Computed values

Within PET-MAD-S 1.6 (machine-learned potential), Nb2Mo3 in I4/mmm, No. 139 is found to have a formation enthalpy of -0.05 eV atom⁻¹.

Within r²SCAN, K5CuS3 in P-62m, No. 189 is found to have a calculated minimum vertical band gap of 0.901 eV.

CuFeC2O6 in R-3, No. 148 (-2.25% (0001) biaxial strain, out-of-plane dimension fixed) was studied in GGA-PBE, where its maximum spin magnetic moment on a single atom equals 3.792 μ_B, its energy difference ΔE with respect to the unstrained lattice equals 11.35 meV/atom and its ⟨σ∥⟩ (tension positive) equals -7.676 GPa.

Within GGA-PBEsol, W2RuFe3 in Ama2, No. 40 is found to have an electronic DOS in a window of about ±0.4 eV centered on the Fermi energy of 1.152 states/eV per atom, a spin polarisation near the Fermi level of 6.28 % and a maximum spin magnetic moment on a single atom of 1.234 μ_B.

Within GFN1-xTB (tight binding), BN in F-43m, No. 216 (pressurized to 3 GPa) is found to have an average volume per atom of 5.8 Å^3/atom. In the lab, BN (F-43m) at ambient pressure shows a volume of 5.91 Å³/atom (diffraction).

Y6ScInN8 in C2/m, No. 12 ((001) plane strained biaxially by +1%) was studied in PET-OMat-S (machine-learned potential), where its energy difference ΔE with respect to the unstrained lattice equals 2.949 meV/atom and its ⟨σ∥⟩ (tension positive) equals 3.299 GPa.

CuIn in R-3m, No. 166 was studied in GGA-PBEsol, where its average volume per atom equals 17.4 Å^3/atom.

Cd3S2Se in P3m1, No. 156 (uniaxial [0001] strain of +1%) was studied in GGA-PBEsol, where its a equals 4.170 Å, its unit-cell edge length c equals 20.72 Å, its crystal density equals 5.112 g/cm3, its average nearest-neighbor distance ⟨dNN⟩ equals 2.554 Å, its distance from selenium to the closest atom in its first coordination shell equals 2.610 Å and its longest Se bond length in the first coordination shell equals 2.642 Å.

Within GGA-PBE, Ni in Fm-3m, No. 225 is found to have an electronic DOS in a window of about ±0.2 eV centered on the Fermi energy of 1.583 states/eV per atom, an average Fermi velocity of 2.951 10⁵ m/s, a spin polarisation near the Fermi level of -78.46 %, a maximum spin magnetic moment on a single atom of 0.675 μ_B, a modulus of rigidity (Hill average) of 94.85 GPa and an E_Hill of 244.8 GPa. Experimentally, Ni (Fm-3m) has an ordered moment of 0.6 μB (fcc, for Ni, 0 K, neutron diffraction), a shear modulus of 78.5 GPa (293 K) and a Young's modulus of 200 GPa (annealed).

La2ScFeO6 in P4/mmm, No. 123 was studied in GGA-PBEsol, where its net magnetic moment μ equals 0.23 μB/atom.

Within mBJ, CoZnCr4O8 in F-43m, No. 216 is found to have a net magnetic moment μ of 1.07 μB/atom.

Within PET-MAD-S 1.6 (machine-learned potential), BaSb2 in P21/m (+3% uniaxial strain along [010]) is found to have an average volume per atom of 36.6 Å^3/atom.

Within HSE06@PBE, MgCdZn6S8 in P-42m, No. 111 is found to have a calculated minimum vertical band gap of 3.022 eV.

WMo3N4 in P-3m1 (-1.5% uniaxial strain along [0001]) was studied in GGA-PBEsol, where its electronic DOS in a window of about ±0.2 eV centered on the Fermi energy equals 0.359 states/eV per atom, its energy difference ΔE with respect to the unstrained lattice equals 5.337 meV/atom and its σ (uniaxial, tension positive) equals -11.13 GPa.

Ba2ScNbO6 in Pmm2, No. 25 was studied in GGA-PBE, where its CBM effective mass equals 0.93 mₑ.

Within GGA-PBEsol, Ge2HfN4 in Cc, No. 9 (+1.5% (100) biaxial strain, out-of-plane dimension fixed) is found to have an average nearest-neighbor distance ⟨dNN⟩ of 1.869 Å, a distance from nitrogen to the closest atom in its first coordination shell of 1.797 Å and a longest N bond length in the first coordination shell of 2.082 Å.

wurtzite AgBr in P63mc was studied in PET-OMAD-S+D3(BJ) (machine-learned potential), where its average volume per atom equals 27.8 Å^3/atom. As measured, AgBr (Fm-3m) has a volume of 24.07 Å³/atom (diffraction).

Within rigid-ion Morse (force field), t-ZrO2 ((001) plane strained biaxially by -1.6%) (remark: doubtful) is found to have an energy difference ΔE with respect to the unstrained lattice of 13.70 meV/atom and a ⟨σ∥⟩ (tension positive) of -12.80 GPa.

Within GGA-PBEsol, LiInPI in R3m, No. 160 is found to have a calculated band gap of 0.63 eV.

Ba2TiPbO6 in Fm-3m, No. 225 was studied in GGA-PBEsol, where its incompressibility equals 147 GPa.

Within GGA-PBEsol, Na2TaNbO6 in R-3, No. 148 is found to have an average volume per atom of 11.9 Å^3/atom.

MnFePtPd in Cmmm (-2% biaxial strain in the (001) plane) was studied in GGA-PBEsol, where its average volume per atom equals 13.4 Å^3/atom.

Within GGA-PBEsol, wolframite-type MgWO4 in P2/c (+1.6% biaxial strain in the (100) plane) is found to have a CBM effective mass of 2.38 mₑ.

Pt2Pd2GeSi3 in Pm (-1% biaxial strain in the (001) plane) was studied in GGA-PBE, where its a equals 5.636 Å, its lattice constant b equals 3.552 Å, its unit-cell edge length c equals 6.191 Å, its crystal density equals 10.18 g/cm3, its average nearest-neighbor distance ⟨dNN⟩ equals 2.447 Å and its distance from silicon to the closest atom in its first coordination shell equals 2.408 Å.